[DFT (r2SCAN)] B33 TiNi in Cmcm: net magnetization = 0.00 μB/atom
[DFT (r2SCAN)] Ni6InTe2 in I4mm (remark: the magnetic order is undecided): net magnetization = 0.00 μB/atom
[DFT (r2SCAN)] Ba2MgGe2O7 in P-421m: net magnetization = 0.00 μB/atom
[DFT (r2SCAN)] cubic SrCoO3: net magnetization = 0.60 μB/atom [measured: saturation moment per atom = 0.5 μB (cubic perovskite)]
[DFT (r2SCAN)] Zn2NCl in Pna21: net magnetization = 0.00 μB/atom
[DFT (r2SCAN)] PuGaSb2 in C2221: net magnetization = 0.00 μB/atom
[DFT (r2SCAN)] Mg2Ir5GaB2 in P4/mbm: net magnetization = 0.00 μB/atom
[DFT (r2SCAN)] YZr4N4 in I4/m: net magnetization = 0.00 μB/atom